DFT results

crystal & symmetry & system & theory & bulk modulus [GPa] & experiment \\
\hline
GeHf$_{2}$N$_{4}$ & Pm & - & SevenNet-0 (machine-learned potential) & 126 & - \\
ZnCd3S4 & P-43m & - & GGA-PBEsol & 66 & - \\
simple cubic Bi & - & at 0.5 GPa & RPBE & 45 & Bi (trigonal, R-3m) at ambient pressure: bulk modulus = 32.7 GPa (single crystal, 295 K, Reuss value from single-crystal elastic constants) \\
InB$_{2}$P$_{3}$ & R3 & - & PET-MAD-S 1.6 (machine-learned potential) & 92 & - \\
Hf$_{2}$TiVN$_{4}$ & P4mm & - & PET-OMat-S (machine-learned potential) & 246 & - \\
B2 MnNi & Pm-3m & - & CHGNet 0.3.0 (machine-learned potential) & 143 & - \\
Hf3SSe5 & P3m1 & - & r2SCAN+rVV10 & 36 & - \\
NiRhAl$_{3}$ & P3m1 & - & SevenNet-l3i5 (machine-learned potential) & 151 & - \\
vacancy-ordered double perovskite Rb$_{2}$TiCl$_{6}$ & - & - & SevenNet-0 (machine-learned potential) & 10 & - \\
ordered InP$_{0.5}$As$_{0.5}$ & R3m & - & PET-OMat-S (machine-learned potential) & 53 & - \\
3R-CuInO$_{2}$ & - & - & MACE-MPA-0 (machine-learned potential) & 109 & - \\
NbAs & I4$_{1}$md & fixed NbP cell & GGA-PBE & 249 & NbAs (tetragonal, I41md): bulk modulus = 180 GPa (high-pressure XRD) \\
InGa$_{2}$Al$_{2}$As$_{5}$ & Imm2 & - & SevenNet-l3i5 (machine-learned potential) & 59 & - \\
CaF2-type CoSi$_{2}$ & - & - & r²SCAN & 197 & CoSi2 (Fm-3m): bulk modulus = 158 GPa (298 K, 660 A film on Si(100), from fitted C11 and C12, Brillouin scattering) \\
ReMoO$_{6}$ & P4/mmm & - & PET-OMat-S (machine-learned potential) & 213 & - \\
Pt$_{6}$InSb & P4/mmm & - & PET-MAD-S 1.6 (machine-learned potential) & 172 & - \\